Simulation summary

- CaYTiPt2 (I-4m2): HSE06 hybrid DFT density of states within about 0.2 eV of the Fermi energy 0.688 states/eV per atom, isotropic shear modulus μ (Hill approximation) 23.39 GPa, VRH Young's modulus 64.92 GPa, elastic constant C11 118.7 GPa, elastic constant C12 86.91 GPa, elastic constant C13 82.03 GPa
- Ta2VRh (P4/mmm): HSE12 density of states within about 0.2 eV of the Fermi energy 0.585 states/eV per atom, Fermi-surface average of vF 4.344 10⁵ m/s
- ordered Ir3Si0.5Ge0.5 (I-42m), +2.25% uniaxial strain along [001]: WC density of states within about 0.2 eV of the Fermi energy 0.569 states/eV per atom
- CaPdGa2Ge (I4mm): DFT (PBEsol) density of states within about 0.2 eV of the Fermi energy 0.323 states/eV per atom, isotropic shear modulus μ (Hill approximation) 29.99 GPa, VRH Young's modulus 79.92 GPa, elastic constant C11 110.3 GPa, elastic constant C12 42.45 GPa, elastic constant C13 74.32 GPa
- Cu2SiSe3 (Imm2), at 2 GPa: DFT (PBEsol) density of states within about 0.2 eV of the Fermi energy 0.100 states/eV per atom
- ZrPd3Au2 (Cmmm), +2% biaxial strain in the (001) plane, other dimensions held: r2SCAN meta-GGA density of states within about 0.2 eV of the Fermi energy 0.324 states/eV per atom, energy relative to the unstrained structure 14.03 meV atom⁻¹, half-trace of the in-plane stress tensor (compression negative) 6.418 GPa
- W7Ru (C2/m): AM05 density of states within about 0.2 eV of the Fermi energy 0.748 states/eV per atom
- 1T-TiS2, +3.38% shear strain between [11-20] and [1-100]: SCAN+rVV10 density of states within about 0.2 eV of the Fermi energy 0.063 states/eV per atom, energy relative to the unstrained structure 4.799 meV atom⁻¹, shear component of the stress tensor 2.254 GPa
- NiAl (C2/m): DFT (PBEsol) density of states within about 0.2 eV of the Fermi energy 0.379 states/eV per atom, Fermi-surface average of vF 4.916 10⁵ m/s, isotropic shear modulus μ (Hill approximation) 77.77 GPa, VRH Young's modulus 201.5 GPa, ΔE relative to the CsCl-type structure 85.87 meV atom⁻¹, isotropic Poisson ratio (VRH) 0.296 [experiment: NiAl (Pm-3m): Poisson's ratio 0.31 (single crystal, aggregate average of measured single-crystal constants); NiAl (B2, Pm-3m): shear modulus 71.5 GPa (298 K); NiAl (Pm-3m): Young's modulus 183.1 GPa (ultrasonic pulse-echo)]
- AgTi4 (I4/mmm), +4.5% shear strain between [100] and [001]: r2SCAN+rVV10 density of states within about 0.2 eV of the Fermi energy 1.184 states/eV per atom, energy relative to the unstrained structure 7.770 meV atom⁻¹, shear component of the stress tensor 3.352 GPa
- VPbO2 (R-3m), +1% uniaxial strain along [11-20]: optB88-vdW density of states within about 0.2 eV of the Fermi energy 0.910 states/eV per atom, Fermi-surface average of vF 2.262 10⁵ m/s, spin polarization near EF 89.95 %, maximum atom-resolved spin moment 1.670 μB
- orthorhombic PtSi, +6.75% shear strain between [010] and [100]: DFT (PBEsol) density of states within about 0.2 eV of the Fermi energy 0.246 states/eV per atom, energy relative to the unstrained structure 12.56 meV atom⁻¹, shear component of the stress tensor 3.808 GPa
- LaAgAlSi2 (I4mm): HSE06 hybrid DFT density of states within about 0.2 eV of the Fermi energy 0.212 states/eV per atom
- InP (P-6m2): revTPSS density of states within about 0.2 eV of the Fermi energy 0.470 states/eV per atom, Fermi-surface average of vF 8.571 10⁵ m/s
- Mn2Ge (P63/mmc), +1% biaxial strain in the (0001) plane, other dimensions held: HSE06 hybrid DFT density of states within about 0.2 eV of the Fermi energy 0.609 states/eV per atom, spin polarization near EF -49.20 %, maximum atom-resolved spin moment 4.287 μB
- TiMoAl4 (Amm2): r2SCAN meta-GGA density of states within about 0.2 eV of the Fermi energy 0.574 states/eV per atom, ħω_p (directional average) 3.847 eV, direction-averaged ρλ 13.79 10⁻¹⁶ Ω m²